Q: What does PW91 give for rocksalt zirconium nitride [Fm-3m, cubic] (under uniaxial strain of +1% in the [110] direction)?
A: The DOS near E_F (about ±0.2 eV) is 0.336 states/eV per atom, the mean Fermi speed is 10.12 10⁵ m/s, the ΔE vs. the undeformed cell is 1.088 meV per atom and the uniaxial stress σ (positive in tension) is 3.075 GPa.

Task: estimate the r2SCAN result for K2SeBr6 (potassium hexabromoselenate) [Fm-3m, cubic] (P = 2 GPa).
Answer: a 10.16 angstrom, D_calc 4.025 g/cm³, mean distance to the closest neighbouring atom 2.784 angstrom, shortest Se–X distance (X in the first shell) 2.552 angstrom, maximum first-shell bond length around selenium 2.552 angstrom and volume strain ε_V -8.870 %
When K2SeBr6 (K2PtCl6 type, Fm-3m) at ambient pressure is measured, a = 10.36 Å.

Q: What does GFN1-xTB (tight binding) give for SnSi5N8 [R-3m, rhombohedral] (remark: without LO-TO splitting)?
A: The highest phonon wavenumber at q = 0 (without LO–TO splitting) is 776 cm^-1.

Task: estimate the GFN1-xTB (tight binding) result for Al2PAs [F-43m, cubic].
Answer: cell volume per atom 21.4 Å³/atom

Task: estimate the SevenNet-l3i5 (machine-learned potential) result for Pb2RuNbO6 [P4/mmm, tetragonal].
Answer: cell volume per atom 13.4 Å³/atom

Task: estimate the r2SCAN result for PbLaAlO4 [I4mm, tetragonal].
Answer: average electron effective mass 0.55 m_0

Q: What does PBE give for L21 Fe2CoGa [Fm-3m]?
A: The net magnetization is 1.52 μB/atom.
When it is measured, the saturation moment per atom is 1.27 μB (L2_1).

Task: estimate the PBE result for Sn2PtSe6 [P-3m1] (remark: doubtful: it includes the strain energy of another functional's geometry).
Answer: enthalpy of formation -0.31 eV/atom

Q: What does GW (G0W0 from PBE) give for In2AlP2As [P3m1]?
A: The calculated E_gap is 0.90 eV.

Task: estimate the GLLB-SC result for AgGaSeS [I212121, orthorhombic] ((001) in-plane biaxial strain of -1%).
Answer: average electron effective mass 0.14 m_0

Q: What does PET-MAD-S 1.6 (machine-learned potential) give for 4H-germanium?
A: The cell volume per atom is 23.0 Å³/atom.
Measurements on Ge (Fd-3m) find a volume of 22.64 Å³/atom (298 K, diffraction).

Task: estimate the LDA result for TlSe-type thallium indium ditelluride [I4/mcm, tetragonal] ((110) in-plane biaxial strain of +1%).
Answer: lattice strain perpendicular to the (110) planes -0.844 %

Task: estimate the GLLB-SC result for Li3Sb [Fm-3m] (-1.2% biaxial strain in the (111) plane).
Answer: directionally averaged hole effective mass (harmonic mean) 0.315 m_0

Task: estimate the PBE+D3(BJ) result for In4Ga2PAs5 [C2, monoclinic].
Answer: enthalpy of formation -0.21 eV/atom

Q: What does PBEsol0 give for NbMnCoAl [F-43m, cubic] (biaxially strained by -1.5% in the (001) plane, cell otherwise fixed) (remark: doubtful: the step to a band edge, which was taken from another method's bands, may not hold here)?
A: The calculated E_gap is 1.83 eV.

Task: estimate the PBE result for YAlN2 [P3m1, trigonal] (remark: doubtful).
Answer: directionally averaged hole effective mass (harmonic mean) 1.968 m_0

Task: estimate the PBE result for TiTa4NbC6 [Cm, monoclinic].
Answer: enthalpy of formation -0.72 eV/atom

Q: What does PBE give for MnP-type nickel monosilicide (+1% [010] uniaxial strain, lateral dimensions fixed)?
A: The mean distance to the closest neighbouring atom is 2.293 angstrom, the shortest Ni–X distance (X in the first shell) is 2.293 angstrom and the maximum first-shell bond length around nickel is 2.712 angstrom.

Q: What does PBE give for spinel zinc gallate [Fd-3m, cubic]?
A: The enthalpy of formation is -1.75 eV/atom.

Q: What does PBEsol give for hcp hafnium [P63/mmc, hexagonal] (+2% [11-20] uniaxial strain, lateral dimensions fixed)?
A: The DOS near E_F (about ±0.2 eV) is 0.805 states/eV per atom and the mean Fermi speed is 3.969 10⁵ m/s.

Q: What does PBEsol give for Ni3O4 [Fd-3m, cubic]?
A: The D_calc is 6.201 g/cm³, the mean distance to the closest neighbouring atom is 1.891 angstrom, the a is 8.012 angstrom and the first-shell ⟨d⟩ at the Ni site is 1.913 angstrom.

Task: estimate the r²SCAN+rVV10 result for Hf2ZrCN2 [C2, monoclinic] (Imm2 atomic arrangement).
Answer: calculated E_gap 0.00 eV

Q: What does PBE0 give for PbTiO3 (lead titanate) [Amm2, orthorhombic] (at the lattice parameters of PbZrO3)?
A: The calculated E_gap is 4.45 eV.

Task: estimate the r2SCAN result for AuMn [Pm-3m] (remark: not the ground state).
Answer: bulk modulus B 128 GPa